First-principles data

| Crystal | Symmetry | System | expt. | Method | Remark | Result |
|---|---|---|---|---|---|---|
| ZnSiO3 | #38 | - | - | DFT (r2SCAN) | - | minimum optical phonon frequency ω_min at the Γ point (imaginary modes negative) 77.30 cm-1 |
| AlIn4AgSe8 | #111 | - | - | DFT (r2SCAN) | - | ρ_calc 5.105 g cm⁻³; mean nearest-neighbour (NN) spacing 2.517 angstrom; lattice constant a 5.838 angstrom; c 11.70 angstrom; ⟨d_NN⟩ (Ag site, 4-fold coordination) 2.653 angstrom |
| W2TiSiC4 | P3m1 | +2% biaxial strain in the (0001) plane, other dimensions held | - | r2SCAN+rVV10 | - | calculated band-gap energy 0.00 eV |
| TiNi2Pb | Fm-3m | - | - | DFT-PBEsol | - | DOS within ~0.2 eV of E_F 0.647 states/eV per atom; mean Fermi speed 3.180 10⁵ m/s; G_H 23.32 GPa; polycrystalline Young's modulus (Hill) 66.70 GPa; elastic stiffness c11 168.1 GPa; elastic stiffness c12 154.0 GPa |
| N | P42/mnm | at 1 GPa | N2 (Pa-3) at ambient pressure: highest zone-centre phonon 2328 cm⁻¹ (Raman) | rVV10 | without LO-TO splitting | highest phonon wavenumber at q = 0 (without LO–TO splitting) 2319 cm-1 |
| ordered BaZr0.5Ti0.5O3 | #225 | - | BaZr0.5Ti0.5O3 (alloy, Pm-3m): band gap 3.3 eV (diffuse reflectance) | AM05 | - | calculated band-gap energy 2.34 eV |
| AlIn2 | #123 | - | - | hybrid DFT (HSE06) | - | DOS within ~0.2 eV of E_F 0.420 states/eV per atom |
| PtRuMoNb | #47 | - | - | PET-MAD-S 1.6 (machine-learned potential) | without LO-TO splitting | highest phonon wavenumber at q = 0 (without LO–TO splitting) 221 cm-1 |
| Hf3Se5Te | #146 | - | - | HSE06+D3 | - | lattice constant a 6.528 angstrom; c 19.42 angstrom; ρ_calc 7.353 g cm⁻³; mean nearest-neighbour (NN) spacing 2.680 angstrom; mean separation ⟨d⟩ between selenium and its 3 closest neighbors 2.660 angstrom |
| AlW8B3 | #89 | - | - | LAK | doubtful: it includes the strain energy of another functional's geometry | E_form -0.07 eV atom⁻¹ |
| AgAlTe2 | I-42d | - | - | DFT (r2SCAN) | - | minimum optical phonon frequency ω_min at the Γ point (imaginary modes negative) 32.16 cm-1; direction-averaged lattice contribution to the thermal conductivity at room temperature 1.824 W m-1 K-1; basal-plane (⊥ c) lattice thermal conductivity at room temperature 1.872 W m-1 K-1; c-axis lattice thermal conductivity at room temperature 1.727 W m-1 K-1; Tr(κ_L)/3 at room temperature with zero isotopic mass variance 1.831 W m-1 K-1 |
| ordered In0.4Al0.6P | #119 | P = 1 GPa | - | DFT-PBEsol | - | minimum optical phonon frequency ω_min at the Γ point (imaginary modes negative) 57.57 cm-1 |
| Cu2SiS2Se | #44 | - | - | evGW0@r2SCAN | - | calculated band-gap energy 0.94 eV |
| wurtzite CdSe | - | - | electron mobility 650 cm²/(V s) (295 K), electron mobility 660 cm²/(V s) (wurtzite), electron mobility 650 cm²/(V s) (300 K, undoped), hole mobility 50 cm²/(V s) (300 K), hole mobility 75 cm²/(V s) (single crystal, 298 K, drift mobility, semi-insulating, vapour-grown, transient EBC time-of-flight) | PBEsol on HSE06 bands + spin-orbit coupling | - | isotropically averaged electron mobility μ_e at room temperature 705.1 cm2/V·s; μ_n (⊥ c, T = 300 K) 697.1 cm2/V·s; electron mobility μ_e in the c direction at room temperature 721.0 cm2/V·s; hole mobility μ_h at room temperature (averaged over directions) 38.10 cm2/V·s; basal-plane μ_p at room temperature 40.38 cm2/V·s; 300 K hole mobility along the crystallographic c axis 33.56 cm2/V·s |
| AlIn5N5As | #156 | - | - | DFT-PBEsol | - | elastic stiffness c33 216.1 GPa; elastic stiffness c44 18.97 GPa; Poisson's ratio from the Hill-averaged bulk and shear moduli 0.368; hardness (Vickers, empirical estimate) 5.076 GPa; speed of sound (longitudinal, polycrystalline) 5.029 km s⁻¹; transverse sound velocity v_t of the polycrystalline aggregate 2.300 km s⁻¹ |
| ZnIrCa | #74 | - | - | DFT (LDA) | - | average volume per atom 17.0 A^3/atom |
| ordered TiSb0.5P0.5 | #194 | - | - | DFT-PBEsol | - | E_form -1.00 eV atom⁻¹ |
| ordered Ta0.5Nb0.5N | #36 | - | - | PET-OMAD-S (machine-learned potential) | - | B_0 306 GPa |
| RuMn2Si | #216 | - | - | PET-OMat-S (machine-learned potential) | - | minimum optical phonon frequency ω_min at the Γ point (imaginary modes negative) 255.5 cm-1 |
| LaCl2I | #166 | - | - | rVV10 | - | B_0 30 GPa |
| Al4NbTi3 | #6 | - | - | hybrid DFT (HSE06) | - | B_0 134 GPa |
| Zn5MgO6 | #164 | - | - | PET-OMat-S (machine-learned potential) | - | average volume per atom 10.1 A^3/atom |
| Cu8Ni | #139 | - | - | HSE03 | - | calculated band-gap energy 0.00 eV |
| CdSr4O5 | #139 | - | - | DFT (r2SCAN) | without LO-TO splitting | highest phonon wavenumber at q = 0 (without LO–TO splitting) 524 cm-1 |